First-principles data

[DFT (r2SCAN)] Cu2ScO4 [C2/c]: incompressibility = 187 GPa
[DFT (r2SCAN)] CuInSnSe4 [I-4]: incompressibility = 33 GPa
[DFT (r2SCAN)] MgGa2GeN4 [I-42m]: incompressibility = 181 GPa
[r2SCAN+rVV10] Gd3CuO6 [P-1]: incompressibility = 138 GPa
[DFT (r2SCAN)] Sr2BN2I [P21/m]: incompressibility = 37 GPa
[DFT (r2SCAN)] Mg3InGaO6 [R3m]: incompressibility = 150 GPa
[DFT (r2SCAN)] ScNiIn [P-62m]: incompressibility = 106 GPa
[DFT (r2SCAN)] Hf15ReO32 [Cm]: incompressibility = 246 GPa
[DFT (r2SCAN)] Al7Ru8IrO32 [P-1]: incompressibility = 241 GPa
[r2SCAN+rVV10] AgAlO2 [P63/mmc]: incompressibility = 180 GPa
[DFT (r2SCAN)] NaBaIrH6 [F-43m]: incompressibility = 36 GPa
[DFT (r2SCAN)] Fe9Ir3B4 [Pm]: incompressibility = 231 GPa
[r2SCAN+rVV10] portlandite Ca(OH)2: incompressibility = 43 GPa [lab value: bulk modulus 32.2 GPa (single crystal, Brillouin scattering)]
[DFT (r2SCAN)] Ru2CrGe [Fm-3m]: incompressibility = 252 GPa
[DFT (r2SCAN)] YAl2 [Cmmm]: incompressibility = 71 GPa [lab value: YAl2 (Fd-3m): bulk modulus 80 GPa]
[r2SCAN+rVV10] Bi2Te3 [P21/m]: incompressibility = 26 GPa [lab value: Bi2Te3 (alpha, rhombohedral tetradymite, R-3m): bulk modulus 32.5 GPa]
[DFT (r2SCAN)] TiCo6Ge6 [P6/mmm]: incompressibility = 191 GPa
[r2SCAN+rVV10] Al2S3 [R-3c]: incompressibility = 108 GPa
[r2SCAN+U] Nd8YCr7O24 [P-1]: incompressibility = 186 GPa
[DFT (r2SCAN)] NaLaSn [P63/mmc]: incompressibility = 41 GPa
[DFT (r2SCAN)] VAu5 [Cmmm]: incompressibility = 147 GPa
[DFT (r2SCAN)] ordered Mg0.8Hg0.2S [I4/m]: incompressibility = 79 GPa
[DFT (r2SCAN)] Cu2SiSe2S [Cmc21]: incompressibility = 77 GPa
[DFT (r2SCAN)] BaPd2S4 [P21/m]: incompressibility = 51 GPa
[r2SCAN+rVV10] KBi5Nb4O18 [Cm]: incompressibility = 66 GPa
[DFT (r2SCAN)] Cu3AsTe4 [I-42m]: incompressibility = 57 GPa
[DFT (r2SCAN)] Y3SiO [Pnma]: incompressibility = 88 GPa
[r2SCAN+U] Gd4Mo4O11 [Pbam]: incompressibility = 132 GPa
[r2SCAN+rVV10] Ag2CuSnS4 [I-42m]: incompressibility = 69 GPa
[DFT (r2SCAN)] Mn5Co6Ga [Cmmm]: incompressibility = 202 GPa
[DFT (r2SCAN)] Ni20Sn3B6 [Fm-3m]: incompressibility = 230 GPa
[r2SCAN+rVV10] NaBi5Nb4O18 [Cm]: incompressibility = 77 GPa